Simulation summary

1. CuRh5Fe4(101) surface (#123), 5.8-Å-thick slab: r2SCAN density of states within about 0.2 eV of the Fermi level 0.516 states/eV per atom, spin polarisation near the Fermi level -45.96 %, largest spin moment on one atom 3.517 μB
2. B20 PtAl (P213), (001) surface, 9.7 Å film: r2SCAN surface energy 1.55 J/m²
3. Al3Ga2In2N7 (#8), magnesium atom occupying an aluminum lattice site (site 3 of 3), site fraction 1/6: rev-vdW-DF2 (remark: doubtful: the moment doesn't fit the electron count, so bands are partly filled on this k-mesh) net spin moment of the cell 0.605 μB, largest spin moment on one atom 0.089 μB
4. NbCl4 (C2/m): r2SCAN+D3(BJ) density 3.217 g/cm³, mean distance to the nearest neighbour 2.374 Å, lattice constant a 11.73 Å, lattice constant b 6.796 Å, lattice constant c 8.155 Å, β of the conventional cell 131.8 °; vs experiment: density = 3.2 g/cm³ (monoclinic, 298 K), b = 6.823 Å (X-ray diffraction, on the paper's own axes)
5. AlAu(100) surface (#62), 6.2-Å-thick slab: r2SCAN+SOC density of states within about 0.2 eV of the Fermi level 0.387 states/eV per atom
6. Cu3Sr, thin film exposing the (11-20) face, thickness ≈ 10 Å, Zn substituted for the outermost Cu: PBEsol (remark: doubtful) density of states within about 0.2 eV of the Fermi level 0.439 states/eV per atom
7. BiPd2 (#36): PBEsol bulk modulus 128 GPa
8. ordered CdS0.75Te0.25 (#8): PBE0 computed band gap 1.34 eV
9. MnMgP(100) surface (#129), 7.4-Å-thick slab: r2SCAN mean distance to the nearest neighbour 2.450 Å, distance between the film's outermost nuclei 5.823 Å, shortest distance between two atoms 2.327 Å
10. HgAg2GeSe3Te(010) surface (#8), 8.4-Å-thick slab: PBEsol ionization energy 5.62 eV
11. rock salt CdS (#225), iron atom occupying a cadmium lattice site, site fraction 1/27: r2SCAN+rVV10 (remark: doubtful: the moment doesn't fit the electron count, so bands are partly filled on this k-mesh) net spin moment of the cell 4.75 μB, largest spin moment on one atom 3.854 μB
12. Zr12AgAl3 (P4/mmm), neutral Zr vacancy (site 2 of 5), 32-atom cell, from the pure elements: HSE06 (remark: doubtful: it includes the strain energy of another functional's geometry) formation energy 2.00 eV